Computed values

Formula, Symmetry, System, Theory, Result, observed
"chromium(II,III) fluoride", "C2/c, #15", FM, GGA-PBE, unit cell dimension a 8.090 Å; b 7.506 Å; c-axis lattice parameter 7.208 Å; theoretical density 3.534 g/cm³; mean nearest-neighbour distance 1.939 Å; lattice angle β of the conventional cell 121.3 °, "Cr2F5 (C2/c): a = 7.773, b = 7.54, c = 7.44 Å (single crystal, 295 K, single-crystal diffraction, on the paper's own axes)"
SrCaTiO4, "I4mm, #107", -1% biaxial strain parallel to (001), GGA-PBE, unit cell dimension a 3.849 Å; c-axis lattice parameter 12.41 Å; theoretical density 4.329 g/cm³; mean nearest-neighbour distance 2.077 Å; minimum first-shell distance around Sr 2.397 Å; maximum distance from Sr to its first-shell neighbors 2.731 Å, -
InAlNSb, "R3m, #160", +2% biaxial strain parallel to (0001), LDA, unit cell dimension a 3.920 Å; c-axis lattice parameter 19.30 Å; theoretical density 5.382 g/cm³; mean nearest-neighbour distance 2.152 Å; minimum first-shell distance around N 1.849 Å; maximum distance from N to its first-shell neighbors 1.849 Å, -
Au3In2Sn, "C2/m, #12", -, GGA-PBEsol, unit cell dimension a 8.252 Å; b 5.331 Å; c-axis lattice parameter 6.141 Å; theoretical density 12.49 g/cm³; mean nearest-neighbour distance 2.742 Å; lattice angle β of the conventional cell 112.3 °, -
BaZnOSe, "Pm, #6", -1.5% biaxial strain parallel to (001), GGA-PBE, unit cell dimension a 7.115 Å; b 3.785 Å; c-axis lattice parameter 13.59 Å; theoretical density 5.415 g/cm³; mean nearest-neighbour distance 2.269 Å; minimum first-shell distance around Zn 1.891 Å, -
CsCo2As2, "I4/mmm, #139", -, r²SCAN, unit cell dimension a 3.783 Å; c-axis lattice parameter 15.05 Å; theoretical density 6.176 g/cm³; mean nearest-neighbour distance 2.560 Å, -
AgScSe2, "P4/mmm, #123", -, GGA-PBE, unit cell dimension a 3.952 Å; c-axis lattice parameter 5.506 Å; theoretical density 6.000 g/cm³; mean nearest-neighbour distance 2.753 Å; minimum distance from Ag to any other atom 2.753 Å, "AgScSe2 (orthorhombic, AgErSe2 type, P212121): density 5.33 g/cm³ (X-ray density)"
TaNb3O8, "Cmmm, #65", -1% biaxial strain parallel to (001), GGA-PBEsol, unit cell dimension a 6.882 Å; b 6.892 Å; c-axis lattice parameter 5.860 Å; theoretical density 7.022 g/cm³; mean nearest-neighbour distance 1.999 Å; minimum first-shell distance around O 1.967 Å, -